Calculated properties

1. trigonal manganese disulfide in #164: r²SCAN+rVV10 average volume per atom 18.3 A^3/atom [measured: MnS2 (Pa-3): volume = 18.76 Å³/atom (diffraction)]